DFT results

r2SCAN+U run on orthorhombic lithium iron(III) oxide (space group Pmmn) finished: calculated direct gap Eg^dir = 2.44 eV
HSE run on Th2TiWN6 (space group Fm-3m) finished: calculated direct gap Eg^dir = 0.46 eV
r²SCAN run on K2Ba2SCl4 (space group Cm) finished: calculated direct gap Eg^dir = 2.61 eV
HSE run on SiB24C (space group P-4n2) finished: calculated direct gap Eg^dir = 2.19 eV
HSE run on BiOsO4 (space group Pnna) finished: calculated direct gap Eg^dir = 1.60 eV
HSE run on Cs2HgSn (space group Cmcm) finished: calculated direct gap Eg^dir = 0.74 eV, calculated band gap including spin-orbit coupling = 0.72 eV
HSE run on CsCe(BO3)F2 (space group P-1) finished: calculated direct gap Eg^dir = 3.58 eV
r2SCAN+rVV10 run on Al(NO3)2F (space group C2/c) finished: calculated direct gap Eg^dir = 4.22 eV
HSE run on zinc-blende magnesium telluride finished: calculated direct gap Eg^dir = 3.28 eV; vs measured: band gap 3.6 eV
r2SCAN+rVV10 run on YRuClO6 (space group P21/c) finished: calculated direct gap Eg^dir = 0.67 eV
r2SCAN+rVV10 run on Ti2(CN2)N2 (space group C2/m) finished: calculated direct gap Eg^dir = 0.98 eV
r2SCAN+U run on FeSc3O6 (space group C2) finished: calculated direct gap Eg^dir = 2.63 eV